First-principles data

- Si$_4$GeC$_3$ (P$\bar{4}$3m, #215): PET-MAD-S 1.6 (machine-learned potential) isotropic shear modulus μ (Hill approximation) 130.2 GPa, E$_{Hill}$ 309.3 GPa, mixing enthalpy with respect to F$\bar{4}$3m SiGe and F$\bar{4}$3m SiC 417.4 meV atom⁻¹, Poisson's ratio (Voigt–Reuss–Hill average) 0.188, H$_V$ (empirical estimate) 19.65 GPa, v$_L$ (polycrystal) 9.623 km/s
- cinnabar-phase CdTe, Br atom occupying a Te lattice site (BrTe), sublattice concentration 1/12: GGA-PBE theoretical HOMO-LUMO gap 0.000 eV
- beta-brass (CuZn) (Pm$\bar{3}$m, #221), Nb atom occupying a Zn lattice site (NbZn), sublattice concentration 1/16: GGA-PBEsol ΔE$_{sub}$ 1.59 eV
- SiGe$_3$C$_4$ (P$\bar{4}$3m, #215): MACE-MPA-0+D3(BJ) (machine-learned potential) bulk modulus B 177 GPa
- Bi$_2$S$_3$ (C2/m, #12): PBE+D3(BJ) cell volume per atom 25.5 Å3/atom [measured: Bi2S3 (Pnma): volume 25.35 Å³/atom (diffraction)]
- RuGeO$_4$ (Cmmm, #65): GGA-PBEsol ΔH$_f$ -1.37 eV/atom
- tetragonal AgGaS$_2$(110) slab, 14.0-Å-thick slab: r2SCAN+D4 theoretical E$_g$ (direct) 2.057 eV [measured: bulk AgGaS2 (chalcopyrite, I-42d): band gap 2.68 eV]
- InGaSe$_2$ (R3m, #160), isolated sheet, layer number N = 1: PBE0@PBE (remark: doubtful) electron affinity (EA) 3.66 eV